| Compound | Space group | Case | Functional | Remark | Magnetic moment [μB/atom] | observed |
|---|---|---|---|---|---|---|
| Co3 Fe1 Pt3 | Cm, #8 | keeping the FeCo₃Ni₃ lattice | HISS | - | 1.33 | - |
| Fe1 Nb1 O6 Pb2 | Fm3̄m, #225 | - | LAK | not the ground state | 0.50 | - |
| TiCo5 | Cm | -0.75% biaxial strain in the (010) plane | PBEsol | - | 0.85 | - |
| F6 Fe1 Rb1 | R3̄m, #166 | keeping the RbRuF₆ lattice | r2SCAN | - | 0.38 | - |
| Ni1 Pt2 Zn1 | Pmmm, #47 | antiferromagnetic order between adjacent (001) planes | r2SCAN | - | 0.00 | - |
| S3 Se1 V1 W1 | P3m1, #156 | - | PBEsol+SOC | - | 0.13 | - |
| Fe3 Mo1 | Pm3̄m, #221 | - | PBEsol | - | 0.43 | - |
| Fe3 Mn1 Si4 | R3, #146 | - | r2SCAN | - | 0.64 | - |
| Fe2 S6 Te1 | P4₂/mnm, #136 | under 5 GPa | AM05 | - | 0.36 | - |
| Mn2 Mo1 N1 | R3m, #160 | under biaxial strain of +2% in the (112̄0) plane, other dimensions fixed | r2SCAN | - | 1.18 | - |
| Ti3TaRu3Co | P4mm | - | HSE06 | - | 0.24 | - |
| Mn5 Mo3 | P4/mmm, #123 | - | r2SCAN | doubtful | 1.43 | - |
| Cs1 Gd4 O8 Rb3 | R3̄m, #166 | - | r2SCAN | - | 1.75 | - |
| Cr1 O1 | P4₂/mmc, #131 | under biaxial strain of -2.4% in the (001) plane, other dimensions fixed | r2SCAN | - | 0.00 | - |
| Ga1 Mn2 Ta1 | P4/mmm, #123 | ε_biax = +3.6% in the (001) plane | vdW-DF-cx | - | 0.48 | - |
| D022 VPt3 | I4/mmm | -2.4% biaxial strain in the (001) plane | PBEsol | - | 0.13 | unstrained VPt3 (I4/mmm): saturation moment per atom 0.025 μB (4.2 K, high-field magnetization to 150 kOe) |
| F5 Fr1 Mn1 Rb1 | Pmmm, #47 | - | r2SCAN+rVV10 | - | 0.00 | - |
| As1 Cu1 Eu1 | I4₁md, #109 | - | BEEF-vdW | - | 2.33 | As1 Cu1 Eu1 (hexagonal BeZrSi-type, P63/mmc): saturation moment per atom 2.347 μB (single crystal, in a saturating field, 2 K, magnetometry) |
| Co2Cu3Au3 | P2/m | - | PBEsol | - | 0.41 | - |
| Al2 Fe3 | Fdd2, #43 | - | PBEsol | - | 1.19 | - |
| Ga1 Ge1 Mn6 | P4/mmm, #123 | ε_biax = -2% in the (100) plane | PBEsol | - | 0.18 | - |
| Fe1 Pt5 | C2/m, #12 | ε_biax = +2% in the (100) plane | r2SCAN | - | 0.86 | - |
| quaternary Heusler CrFeCoGe | F-43m | - | HISS | - | 1.70 | saturation moment per atom 0.75 μB (polycrystal, 5 K, M(H) in a PPMS) |
| C2 Fe1 Sc1 | Amm2, #38 | ε_biax = +0.8% in the (001) plane | PBEsol | - | 0.22 | - |